Computed values

Q: What does DFT-LDA give for Cl2 Mn1 (C2/m, monoclinic) (-1% equibiaxial strain in (001))?
A: The largest local magnetic moment (spin contribution) is 4.682 μ_B, the ΔE vs. the undeformed cell is 1.091 meV atom⁻¹ and the mean biaxial stress (tension positive) is -0.862 GPa.

Task: estimate the PET-MAD-S 1.6 (machine-learned potential) result for alpha-LiAlO₂ (R-3m, rhombohedral) ((0001) biaxial strain, ε∥ = +2.4%, ε⊥ = 0).
Answer: ΔE vs. the undeformed cell 13.79 meV atom⁻¹ and mean biaxial stress (tension positive) 11.00 GPa

Q: What does DFT (PBE) give for Mg1 O6 Zn5 (P-4m2, tetragonal)?
A: The harmonic mean of the directional hole effective masses is 0.574 m_0.

Task: estimate the rev-vdW-DF2 result for PbBr2 (Pnma) (+1% uniaxial strain along [100]).
Answer: theoretical minimum direct band gap 2.485 eV

Experimentally, Ti (P63/mmc) has a volume of 17.66 Å³/atom (diffraction).
Q: What does DFT-LDA give for hexagonal close-packed Ti?
A: The mean atomic volume is 16 Å³/atom.

Task: estimate the HSE06@PBE result for a two-dimensional structure of In2 S3 Sb2 Se1 Te2.
Answer: theoretical band gap 1.5 eV

Q: What does DFT (PBE) give for TlGaBi2 (P4/mmm)?
A: The mean density of states in a window of roughly ±0.2 eV centred on EF is 0.450 states/eV per atom.

As measured, unstrained SiO2 (amorphous, fused silica) has a band gap of 9.0 eV (298 K).
Q: What does optB88-vdW give for SiO2 (P6222) (+2.4% biaxial strain in the (10-10) plane, other dimensions held)?
A: The theoretical band gap is 5.4 eV.

Task: estimate the AM05 result for Ag1 Na1 Sc2 Te4 (P4/mmm, tetragonal).
Answer: mean atomic volume 26 Å³/atom

Task: estimate the LAK result for N2 Ta3 W1 (Imm2, orthorhombic).
Answer: mean density of states in a window of roughly ±0.2 eV centred on EF 0.365 states/eV per atom

Task: estimate the EAM (force field) result for Ag1 Mg1 (P3m1, trigonal).
Answer: lowest zone-center optical phonon frequency (negative if imaginary) 15.99 cm-1

Q: What does r2SCAN meta-GGA give for In4 S1 Se2 Te1 (R3m, rhombohedral)?
A: The theoretical band gap is 0.6 eV.

Task: estimate the r2SCAN meta-GGA result for rhombohedral Ni₃Se₂ (-1.5% equibiaxial strain in (0001)).
Answer: mean density of states in a window of roughly ±0.2 eV centred on EF 0.406 states/eV per atom, ΔE vs. the undeformed cell 5.954 meV atom⁻¹ and mean biaxial stress (tension positive) -4.157 GPa

Task: estimate the PET-MAD-S 1.6 (machine-learned potential) result for Mo1 S8 Sn3 (R-3m, rhombohedral) (+1% equibiaxial strain in (0001)).
Answer: ΔE vs. the undeformed cell 1.177 meV atom⁻¹ and mean biaxial stress (tension positive) 0.784 GPa

Task: estimate the PW91 result for a two-dimensional structure of Bi2 Cr1 S2 Te2.
Answer: net magnetization 0.6 μ_B/atom

Task: estimate the MACE-MPA-0 (machine-learned potential) result for HfMoCN (P3m1) (+6.75% shear strain between [11-20] and [0001]) (remark: doubtful: it relaxed to a cell whose proportions differ from the given one's by over 8%).
Answer: ΔE vs. the undeformed cell 17.09 meV atom⁻¹ and shear stress 7.408 GPa

Q: What does DFT (PBEsol) give for O5 Ta2 (Pbam, orthorhombic) ((001) biaxial strain, ε∥ = -3%, ε⊥ = 0) (remark: without LO-TO splitting)?
A: The ω_max(Γ) is 1036 cm-1.

Q: What does PET-OMat-S (machine-learned potential) give for Cs1 Hf1 I6 Rb1 (F-43m, cubic)?
A: The ΔHf is -1.4 eV atom⁻¹.

Task: estimate the DFT (PBEsol) result for full-Heusler LiIrGa₂.
Answer: mean density of states in a window of roughly ±0.2 eV centred on EF 0.387 states/eV per atom and Fermi-surface average of vF 8.150 10⁵ m/s

Task: estimate the MACE-MPA-0+D3(BJ) (machine-learned potential) result for Al1 Ga1 N1 P1 (P3m1, trigonal) (under uniaxial strain of -2% in the [11-20] direction).
Answer: mean atomic volume 15 Å³/atom

Q: What does r2SCAN meta-GGA give for glaserite-type K₃NaSe₂O₈ (P-3m1, trigonal) (+3% strain along [1-100], no Poisson relaxation)?
A: The lowest zone-center optical phonon frequency (negative if imaginary) is 30.40 cm-1, the ⟨ε∞⟩ is 2.396 and the direction-averaged n(0) is 1.548.

Q: What does r2SCAN meta-GGA give for N4 Sn2 Zr1 (Pm, monoclinic) (remark: doubtful: it includes the strain energy of another functional's geometry)?
A: The ΔHf is -0.4 eV atom⁻¹.

Task: estimate the PET-OMat-S (machine-learned potential) result for ordered ZnTe₀.₂₅Se₀.₇₅ (P-43m, cubic).
Answer: mean atomic volume 25 Å³/atom

Task: estimate the SCAN result for Si2 Ti1 W1 (P-6m2, hexagonal).
Answer: ΔHf -0.2 eV atom⁻¹